[r2SCAN meta-GGA] MAX-phase Mn2GaC: heat of formation = -0.17 eV per atom
[r2SCAN meta-GGA] Mg2SnSiN4 (space group I-4): heat of formation = -0.89 eV per atom
[optB88-vdW] Bi3Se4 (space group R-3m): heat of formation = -0.32 eV per atom; vs measured: formation enthalpy -204.5 kJ/mol (powder, 298 K, EMF of concentration cells)
[r2SCAN meta-GGA] Ag5Au3 (space group Cmmm): heat of formation = -0.07 eV per atom
[r2SCAN meta-GGA] Sr3Au11 (space group Immm): heat of formation = -0.56 eV per atom
[HSE06 hybrid DFT] Zn2SnGeN4 (space group Pmn2_1): heat of formation = -0.11 eV per atom
[HSE06+D3] Ga2BiAs (space group I-42d): heat of formation = -0.17 eV per atom
[r2SCAN+U] BaCuV2O7 (space group Pnma): heat of formation = -2.38 eV per atom
[r2SCAN meta-GGA] FePd7 (space group I4/mmm): heat of formation = -0.11 eV per atom
[r2SCAN meta-GGA] KGa3 (space group I-4m2): heat of formation = -0.23 eV per atom
[HSE06 hybrid DFT] BiMoAsO6 (space group C2): heat of formation = -1.52 eV per atom
[r2SCAN meta-GGA] Sr4Al6MoO16 (space group I-4m2): heat of formation = -3.19 eV per atom
[r2SCAN meta-GGA] Hf3ZrN3 (space group I-43m): heat of formation = -1.65 eV per atom
[r2SCAN+U] Cu3MgV4O14 (space group P1): heat of formation = -2.02 eV per atom
[r2SCAN+rVV10] BaAu4Cd4 (space group P4_2/nmc): heat of formation = -0.38 eV per atom
[r2SCAN meta-GGA] lanthanum ditelluride (LaTe2) (space group Pma2): heat of formation = -1.62 eV per atom